{"compound": "orthoferrite SmFeO3", "space_group": "Pnma", "measured": "optical gap 2.06 eV", "method": "r2SCAN+rVV10", "remark": "4f levels left out", "computed least direct gap [eV]": 1.65}
{"compound": "Li2B4O7 (lithium tetraborate)", "space_group": "I4_1cd", "measured": "static permittivity 8.2 (single crystal, surface-wave substrate)", "method": "B3LYP", "static dielectric constant": 5.4}
{"compound": "α-germanium monosulfide", "measured": "smallest direct gap 1.59 eV (single crystal, 295 K, photoreflectance)", "method": "rev-vdW-DF2", "computed least direct gap [eV]": 1.19}
{"compound": "claudetite I (arsenic trioxide)", "measured": "volume 15.41 Å³/atom (diffraction)", "method": "GGA-PBEsol", "volume [Å³ per atom]": 15.7}
{"compound": "LiNO3 (lithium nitrate)", "space_group": "R-3c", "method": "rev-vdW-DF2", "volume [Å³ per atom]": 9.6}
{"compound": "CuAs2O4 (copper(II) metaarsenite)", "space_group": "P4_2/mbc", "method": "HSEsol, Reuss's bound, as under hydrostatic pressure", "bulk modulus [GPa]": 28}
{"compound": "monoclinic chromium(III) chloride", "measured": "optical gap 3.1 eV (monoclinic layered, optical transmission)", "method": "HSEsol", "computed least direct gap [eV]": 4.02}
{"compound": "trigonal antimony triiodide", "measured": "volume 42.20 Å³/atom (diffraction)", "method": "PBE+D3", "volume [Å³ per atom]": 40.4}
{"compound": "spinel zinc ferrite", "measured": "bulk modulus 182.4 GPa (from ultrasonic elastic constants of Li et al.)", "method": "r2SCAN+D3", "bulk modulus [GPa]": 186}
{"compound": "NaCl-type ytterbium arsenide", "method": "BLYP", "net magnetic moment [μB per atom]": 0.00}
{"compound": "2MC-Sb5O7I", "measured": "optical gap 3.3 eV (2MC, single crystal, 298 K, optical absorption edge)", "method": "vdW-DF3-opt2", "computed least direct gap [eV]": 2.45}
{"compound": "rock-salt strontium oxide", "space_group": "Fm-3m", "system": "on the r2SCAN structure", "measured": "cohesive energy 1002 kJ/mol (heats of formation)", "method": "AFQMC", "cohesive energy [eV per atom]": 5.21}
{"compound": "orthorhombic lanthanum gallate", "space_group": "Pnma", "measured": "a = 3.875 Å (perovskite, on the paper's own axes)", "method": "BLYP", "lattice constant a [Å]": 5.675, "lattice constant b [Å]": 7.973, "lattice constant c [Å]": 5.618}
{"compound": "La3CuGeSe7", "space_group": "P63", "measured": "a = 10.62 Å (hexagonal)", "method": "SCAN", "lattice constant a [Å]": 10.739, "lattice constant c [Å]": 6.184}
{"compound": "L21 Cu2NiSn", "measured": "Cu2NiSn (alloy, Fm-3m): formation enthalpy -56.39 kJ/mol (298 K, tin solution drop calorimetry)", "method": "GGA-PBEsol", "formation energy [eV per atom]": 0.02}
{"compound": "t-selenium", "measured": "refractive index 3 (at 589 nm, in the basal plane, 298 K), size of the birefringence 1.04 (trigonal)", "method": "GGA-PBE", "remark": "of the electrons alone, at long wavelengths", "refractive index": 3.08, "birefringence": 0.813}
{"compound": "beta-iron disilicide", "method": "r2SCAN+D3", "net magnetic moment [μB per atom]": 0.00}
{"compound": "CsBi4Te6 (cesium bismuth telluride)", "space_group": "C2/m", "measured": "volume 36.49 Å³/atom (293 K, diffraction)", "method": "r2SCAN+D3", "volume [Å³ per atom]": 37.1}
{"compound": "ZrSnS3", "space_group": "Pnma", "method": "r2SCANh", "remark": "the highest polar mode's", "TO phonon at Γ [cm⁻¹]": 338}
{"compound": "KYbW2O8", "space_group": "C2/c", "method": "r2SCANh", "volume [Å³ per atom]": 12.8}
{"compound": "TlHgCl3", "space_group": "Pnma", "system": "on the r2SCAN+rVV10 structure", "measured": "band gap 2.74 eV (single crystal, 292 K, optical absorption edge)", "method": "DD-RSH-CAM with spin-orbit coupling", "computed band gap [eV]": 4.35}
{"compound": "hafnium indium carbide MAX phase", "measured": "a = 3.3, c = 14.73 Å (MAX phase)", "method": "r²SCAN", "lattice constant a [Å]": 3.313, "lattice constant c [Å]": 14.779}
{"compound": "C15 GdIr2", "measured": "volume 17.93 Å³/atom (diffraction)", "method": "revPBE", "volume [Å³ per atom]": 18.6}
{"compound": "hübnerite (manganese tungstate)", "system": "on the r2SCAN+U structure", "method": "mBJ", "computed band gap [eV]": 2.43}